Computed values

TaNb6N7 (space group R-3) by DFT-r2SCAN => volume 10.8 Å³/atom
PtNi3Ge4 (space group Pm), on the lattice of PtNi3Si4 by DFT-PBE => density of states within about 0.2 eV of the Fermi level 0.278 states/eV per atom
In4Al2Sb2PN3 (space group Pm) by DFT-PBE (remark: doubtful) => density of states within about 0.4 eV of the Fermi level 0.145 states/eV per atom
monoclinic lanthanum tantalate by HSE06@PBE => calculated band gap 5.33 eV
vanadium(V) oxide (V2O5) (space group Cmmm) by PET-OMAD-S (machine-learned potential) => volume 11.3 Å³/atom; vs measured: V2O5 (Pmmn): volume 12.80 Å³/atom (292 K, diffraction)
La3TaO7 (space group Cmmm) by HSE06@PBE => calculated band gap 5.29 eV; vs measured: La3TaO7 (orthorhombic weberite, Cmcm): band gap 4.6 eV
Nd2Sc2Mn4Ge7 (space group Fmm2) by DFT-PBE => formation energy -0.48 eV/atom
LiCrMn3O8 (space group R3m) by DFT-r2SCAN => net magnetic moment 0.92 μB/atom
GeSi13 (space group R3m) by DFT-PBEsol => volume 20.2 Å³/atom
ordered Cd0.5Zn0.5S (space group P3m1) by MACE-MPA-0 (machine-learned potential) => bulk modulus 57 GPa
Li12WMoN8 (space group P-4m2) by DFT (LDA) => calculated smallest direct gap 2.901 eV
ordered Sn0.1Si0.9 (space group I-4) by GFN1-xTB (tight binding) => hole mass (harmonic mean over directions) 0.274 m_e, shear modulus (Hill average) 43.45 GPa, Young's modulus (Hill average) 111.5 GPa, elastic constant C11 135.4 GPa, elastic constant C12 56.50 GPa